{"compound": "BaSc2FeO6", "space_group": "R-3, no. 148", "system": "+1.5% shear, axes [0001] and [1-100]", "method": "DFT (PBEsol)", "magnetic moment [μB per atom]": 0.20}
{"compound": "C7H6Cl4N2O2", "space_group": "Cc, no. 9", "system": "at 2 gigapascals", "method": "rVV10", "V/N [Å³/atom]": 11.7, "experiment": "C7H6Cl4N2O2 (Cc) at ambient pressure: volume = 13.28 Å³/atom (295 K, diffraction)"}